Crystal & Space group & System & Method & Remark & Result & experiment \\
\hline
Li$_2$TaNbO$_6$ & R3 & - & PBEsol & - & cell volume per atom 10.5 Å3/atom & - \\
rock-salt lead(II) telluride & Fm$\bar{3}$m & (001)-oriented surface, 16.1 Å film & TPSS & doubtful: it includes the strain energy of another functional's geometry & surface energy γ 0.18 J m-2 & - \\
MoReSe$_4$ & - & sheet & PBEsol & - & work function Φ 4.32 eV & - \\
θ-aluminum oxide & - & (100)-oriented surface, 17.4 Å film & MS2 & - & valence band maximum below the vacuum level 7.00 eV & - \\
ilmenite-type LiTaO3 & R-3 & neutral Li vacancy, 40-atom cell, from the pure elements & MACE-MPA-0 (machine-learned potential) & - & ΔE$_f$ 4.13 eV & - \\
GaAs (gallium(III) arsenide) & - & (110) film, about 8 Å thick, with Sb for the outermost As & PBEsol & - & average nearest-neighbor distance ⟨d$_{NN}$⟩ 2.469 angstrom; thickness d from the bottommost to the topmost atom 7.014 angstrom; nearest-neighbor distance between a substituted site and the rest of the film 2.577 angstrom & - \\
shcherbinaite (vanadium(V) oxide) & - & - & HSE06 & - & theoretical E$_g$ (direct) 3.638 eV & smallest direct gap 2.3 eV (powder, diffuse reflectance) \\
NbWS$_2$Se$_2$ & Cm & sheet, 2 layers & PBE+D3(BJ) & - & density of states within about 0.2 eV of the Fermi energy 0.534 states/eV per atom & - \\